DFT results

Formula  Symmetry  System  Method  Remark  Result  observed
tetragonal CuK4O2RbS  P4/mmm, #123  -  DFT (PBEsol)  -  lowest q = 0 optical phonon frequency ν_opt (minus sign if imaginary) 50.70 cm^-1  -
Ta2NbTiN4  Pmm2  -  hybrid DFT (HSE06)  -  E_f -1.3 eV per atom  -
Sn2Cd2Se3Te  Pm  on the lattice of Zn2Cd2Se3Te  DFT (r2SCAN)  -  computed Eg 0.0 eV  -
monoclinic Ba3S6SrZn2  Cm, #8  -  hybrid DFT (HSE06)  -  computed minimum vertical band gap 3.032 eV  -
orthorhombic Ag3Ba4LiP4  Imm2, #44  -  AM05  doubtful: it includes the strain energy of another functional's geometry  E_f -0.8 eV per atom  -
SrF2  P-62m  on the lattice of BaF2  DFT (r2SCAN)  without LO-TO splitting  highest phonon wavenumber at q = 0 (without LO–TO splitting) 293 cm^-1  unstrained SrF2 (fluorite, Fm-3m): highest zone-centre phonon = 383 cm⁻¹ (300 K)
monoclinic Cd2Cs2Po2S  C2/m, #12  -  DFT (r2SCAN)  -  E_f -0.9 eV per atom  -
monoclinic Ba2CaS4Sr  P2/m, #10  +1.5% [100] uniaxial strain  WC  -  computed Eg 2.0 eV  -
Cr3Si-type Nb3Rh  -  -  DFT (PBEsol)  -  DOS within ~0.2 eV of EF 0.774 states/eV per atom; Voigt–Reuss–Hill shear modulus 92.67 GPa; Young's modulus E in the Hill approximation 243.7 GPa; single-crystal elastic constant C11 411.6 GPa; single-crystal elastic constant C12 123.6 GPa; single-crystal elastic constant C44 68.49 GPa  -
M-type LuO4Ta  C2/c, #15  -  DD-RSH-CAM  -  computed Eg 7.1 eV  -
tetragonal MgSe  P42/mnm, #136  -  MGGAC  -  computed Eg 4.2 eV  MgSe (zincblende, F-43m): band gap = 4.0 eV
Nb4W  I4/m  -  MACE-MPA-0 (machine-learned potential)  -  lowest q = 0 optical phonon frequency ν_opt (minus sign if imaginary) 131.7 cm^-1  -
tetragonal GePt4Si  P4/mmm, #123  -  hybrid DFT (HSE06)  -  DOS within ~0.2 eV of EF 0.202 states/eV per atom; Voigt–Reuss–Hill shear modulus 72.16 GPa; Young's modulus E in the Hill approximation 194.5 GPa; single-crystal elastic constant C11 299.7 GPa; single-crystal elastic constant C12 214.0 GPa; single-crystal elastic constant C13 159.9 GPa  -
trigonal CsF6InZn  P312, #149  -  SevenNet-l3i5 (machine-learned potential)  -  lowest q = 0 optical phonon frequency ν_opt (minus sign if imaginary) 54.31 cm^-1  -
cubic Br6Rb2Ru  Fm-3m, #225  -  DFT (PBEsol)  -  E_f -1.1 eV per atom  -
rhombohedral BaPdSi2  R-3m, #166  -  DFT (r2SCAN)  -  mass density 5.513 g/cm3; mean distance to the closest neighbouring atom 2.711 Å; cell parameter a 4.167 Å; c-axis length 18.03 Å; mean Pd-site bond distance (CN = 6) 2.498 Å  -
hexagonal B2GeMo4Sn  P-6m2, #187  -  PET-MAD-S 1.6 (machine-learned potential)  -  single-crystal elastic constant C44 131.2 GPa; νH 0.251; longitudinal sound velocity vl (polycrystalline) 6.184 km/s; polycrystalline shear wave velocity 3.566 km/s; θD from elastic constants 485.9 K  -
monoclinic Hg2MgPbS4  Cm, #8  at the lattice parameters of MgCdHg2S4  hybrid DFT (HSE06)  -  computed minimum vertical band gap 1.891 eV  -
cubic Fe7Pt  Im-3m, #229  -  HSEsol  -  mean atomic volume 12 Å^3/atom  -
trigonal AgAuPd2Sn  P3m1, #156  at the lattice parameters of Pd2AuInSn  r²SCAN-L  -  DOS within ~0.2 eV of EF 0.439 states/eV per atom  -
tetragonal Bi2CuIn8Ni  I4/mmm, #139  -  WC  -  DOS within ~0.4 eV of EF 0.457 states/eV per atom; mixing energy relative to NiBiIn4 and CuBiIn4 in the P4/mmm structure -0.007 meV/atom  -
orthorhombic CsRbTe2  Pmc21, #26  under biaxial strain of +1% in the (001) plane  hybrid DFT (HSE06)  -  computed Eg 1.8 eV  -
baddeleyite O2Ti  -  -  DFT (r2SCAN)  -  mean atomic volume 10 Å^3/atom  volume = 8.68 Å³/atom (diffraction)
BeZnGeSiAs4  I-4  -  HSE03  -  computed Eg 1.2 eV  -
monoclinic As2BaHfO8  C2/m, #12  -  evGW@r²SCAN  -  computed Eg 7.8 eV  -
monoclinic GeSi5Sn2  Pm, #6  -  GFN1-xTB (tight binding)  -  mean atomic volume 24 Å^3/atom  -
MgCd2ZnS3O  Pm  -  TPSS  doubtful: it includes the strain energy of another functional's geometry  mixing energy relative to MgCd2ZnO4 and MgCd2ZnS4 in the Pm structure 38.27 meV/atom  -
HfNbC  Fmmm  -  PET-OMat-S (machine-learned potential)  -  bulk modulus B0 215 GPa  -
NbAsP  P-1  -  DFT (r2SCAN)  -  computed Eg 0.0 eV  -
Y2ScInO  P4/mmm  -  DFT (PBEsol)  -  room-temperature resistivity 38 uOhm cm  -
orthorhombic Al3Ga3Y2  Pmmm, #47  -  DFT (PBEsol)  -  lowest q = 0 optical phonon frequency ν_opt (minus sign if imaginary) 91.52 cm^-1; total EPC strength λ 0.421; electron mean free path at 300 K 9.765 nm  -
orthorhombic AuCaCuSi2  F222, #22  -  PET-OMat-S (machine-learned potential)  -  largest normal-mode wavenumber at the simulation cell's Brillouin-zone center 434.7 cm^-1  -